First-principles data

| Compound | Space group | Case | Method | Remark | Result | measured |
|---|---|---|---|---|---|---|
| C6H11NO5 | P1 | - | r2SCAN+D3(BJ) | - | bulk modulus K 23 GPa | - |
| Li2MnSnSe4 | I-4 | +3% (110) biaxial strain | HSE06 | - | calculated energy gap 2.35 eV | unstrained Li2MnSnSe4 (orthorhombic): band gap = 2.03 eV |
| Nb4TiC3 | P63/mmc | - | PET-MAD-S 1.6 (machine-learned potential) | - | V/N 13.3 Å³ per atom | - |
| LaCu2Ga2 | P4/nmm | in the LaIr2Ga2 lattice | PBEsol | - | near-Fermi-level density of states (DOS, window half-width ≈ 0.2 eV) 0.679 states/eV per atom | - |
| CoPdSi2 | Pmc21 | - | MACE-MPA-0 (machine-learned potential) | without LO-TO splitting | top zone-centre optical mode 359 cm⁻¹ | - |
| BaSrZrTiO6 | F-43m | uniaxially strained by +1.5% along [001] | PET-OMAD-S (machine-learned potential) | - | strain energy per atom 2.369 meV/atom; applied uniaxial stress (σ > 0 for tension) 3.768 GPa | - |
| Ag2HfWO6 | R3 | - | CHGNet 0.3.0+D3(BJ) (machine-learned potential) | - | V/N 13.7 Å³ per atom | - |
| BaCa2Sn | Cmcm | +1.6% biaxial strain in the (001) plane, other dimensions held | r2SCAN | - | near-Fermi-level density of states (DOS, window half-width ≈ 0.2 eV) 0.342 states/eV per atom; strain energy per atom 3.583 meV/atom; mean in-plane stress (negative in compression) 0.866 GPa | - |
| Heusler MnCo2Si | Fm-3m | -2% (111) biaxial strain | r2SCAN | - | net magnetic moment μ 1.25 Bohr magnetons per atom | unstrained MnCo2Si (full-Heusler, Fm-3m): saturation moment per atom = 1.27 μB (bulk) |
| SiSSe | P21/c | uniaxially strained by -2% along [001] | LDA | - | calculated energy gap 2.30 eV | - |
| CdMnTe2 | Cm | -1% (001) biaxial strain | r2SCAN | - | distance from tellurium to the furthest atom in its first coordination sphere 2.835 Å; (001) out-of-plane strain 0.813 % | - |
| MoCr2C | Cmcm | - | PBEsol | - | formation energy -0.12 eV per atom | - |
| SrPbH2O2ClBr | P3m1 | +0.8% uniaxial strain along [11-20] | B1WC | - | calculated smallest valence-to-conduction band gap at the same k-point 4.747 eV | - |
| Mo2Si | P-31m | +1.5% biaxial strain in the (0001) plane | r2SCAN | - | unit cell dimension a 5.952 Å; unit-cell parameter c 5.232 Å; density 6.828 g/cc; mean NN distance 2.408 Å; shortest Si–X distance (X in the first shell) 2.467 Å; distance from silicon to the furthest atom in its first coordination sphere 2.504 Å | - |
| LaRuSbO6 | P312 | - | PBE0 | - | calculated energy gap 0.65 eV | - |
| C8H14O6Se2 | P-1 | - | rVV10 | - | arithmetic mean of the Voigt and Reuss shear moduli 6.96 GPa; Hill-averaged Young's modulus 18.49 GPa; Poisson's ratio (Voigt–Reuss–Hill average) 0.328 | - |
| CrFe5Al2 | I4/mmm | uniaxially strained by +2.4% along [001] | PBEsol | - | V/N 11.0 Å³ per atom | - |
| AgAuZnSiS4 | I-4 | - | PBEsol | - | calculated smallest valence-to-conduction band gap at the same k-point 0.798 eV | - |
| In3GaTeSe3 | Pm | ordering with Pm symmetry, 33% of pairs unlike | rev-vdW-DF2 | - | V/N 30.1 Å³ per atom | - |
| Cd2NiO3 | P-3m1 | spins up-up-down-down | r2SCAN | - | largest atomic spin magnetic moment 1.663 μB; magnetic energy difference E − E(FM start) 4.788 meV per Ni atom | - |
| Au3NbS3Se | R3m | - | r2SCAN | - | V/N 26.2 Å³ per atom | - |
| ordered Sn1.5Si1.5C4 | R3m | P = 4.5 GPa | PBEsol | - | near-Fermi-level density of states (DOS, window half-width ≈ 0.4 eV) 0.058 states/eV per atom | - |
| VCoSi | Pnma | +5.4% shear, axes [100] and [010] | r2SCAN | - | near-Fermi-level density of states (DOS, window half-width ≈ 0.4 eV) 0.631 states/eV per atom; strain energy per atom 18.32 meV/atom; shearing stress 9.184 GPa | - |
| MoSe2 | P-6m2 | P = 4 GPa | DD-PBE0 | - | calculated smallest valence-to-conduction band gap at the same k-point 1.922 eV | MoSe2 (P63/mmc) at ambient pressure: smallest direct gap = 1.54 eV (spectroscopic ellipsometry) |